At the PBE level, Cu$_{2}$Ag$_{3}$Al [P2/m] shows a density of 8.592 g/cm³, a mean distance to the nearest neighbour of 2.715 Å, a lattice constant a of 4.553 Å, a lattice constant b of 3.016 Å, a lattice constant c of 6.814 Å and a β of the conventional cell of 99.41 °. According to PBE, WGeSi(001) [Cmcm] (4.6 Å film) has a density of states within about 0.2 eV of the Fermi level of 0.838 states/eV per atom. According to LDA, a (100)-oriented film of HgIn$_{2}$ (about 9 Å thick, with Au for the outermost Hg) has a work function of 4.4 eV. According to PBE, rutile titanium(IV) oxide(001) [P4$_{2}$/mnm] (7.3 Å film) (remark: doubtful: it includes the strain energy of another functional's geometry) has a surface energy of 1.6 J/m2. Experiment gives TiO2 (rutile, P42/mnm) a mean surface energy of 2.2 J/m² (anhydrous surface). At the PBE level, Ba$_{2}$LaTaO$_{6}$(010) [C2/m] (9.2 Å film) shows an electron affinity of 3.0 eV. At the PBE level, a neutral Se-site vacancy (site 4 of 6) in HfTaSe$_{3}$Te [Pm] (24-atom cell) shows a density of states within about 0.4 eV of the Fermi level of 0.514 states/eV per atom. According to r²SCAN, SrAg$_{4}$AsSb [R3m] has a density of states within about 0.4 eV of the Fermi level of 0.117 states/eV per atom. According to SevenNet-l3i5 (machine-learned potential), the (11-20) surface of Si3GeSn2 [P3m1] (8.4 Å film, hydrogen-capped) has a surface energy relative to the bulk and H2 molecules of 0.367 J/m². According to PET-OMat-S+D3(BJ) (machine-learned potential), a 2D slab of Bi2 S1 Se1 Te1 [R3m] (2L) has a cleavage energy of 0.4 J/m2. According to HSE06, a Cu atom occupying a Co lattice site in CoCl$_{2}$ (cobaltous chloride) [C2/m] (1 in 12) (remark: doubtful) has a net spin moment of the cell of 4 μB and a largest spin moment on one atom of 2.690 μB. According to AM05, the (010) surface of MgCd2HgSe4 [Cm] (4.3 Å film) has a calculated smallest direct gap of 2.168 eV. According to PBE, MnIrSi [Pnma] has a lattice constant a of 6.038 Å, a lattice constant b of 3.857 Å, a lattice constant c of 7.239 Å, a density of 10.85 g/cm³, a mean distance to the nearest neighbour of 2.443 Å and a shortest distance between two atoms of 2.356 Å. According to SevenNet-l3i5 (machine-learned potential), SnO2 [P3121] has an energy of formation of -1.3 eV/atom. As measured, SnO2 (P42/mnm) has a formation enthalpy of -579 kJ/mol (298 K). According to LDA, a sheet of 3R-MoS2 [R3m] (3 layers) (remark: doubtful) has an ionization energy of 5.4 eV. Measurements on MoS2 (2H monolayer, P63/mmc) find an ionisation energy of 6.02 eV (monolayer, UPS). According to PET-OMAD-S (machine-learned potential), a neutral Ir-on-Al antisite defect (next to 4 Ag and 8 Al) in IrAgCuAl$_{9}$ [P4mm] (24-atom cell, from the pure elements) has a defect formation energy of -1.8 eV. At the PBE level, a (001)-oriented film of MgS (magnesium monosulfide) (about 10 Å thick, with Sn for the outermost Mg) shows an ionization energy of 4.2 eV.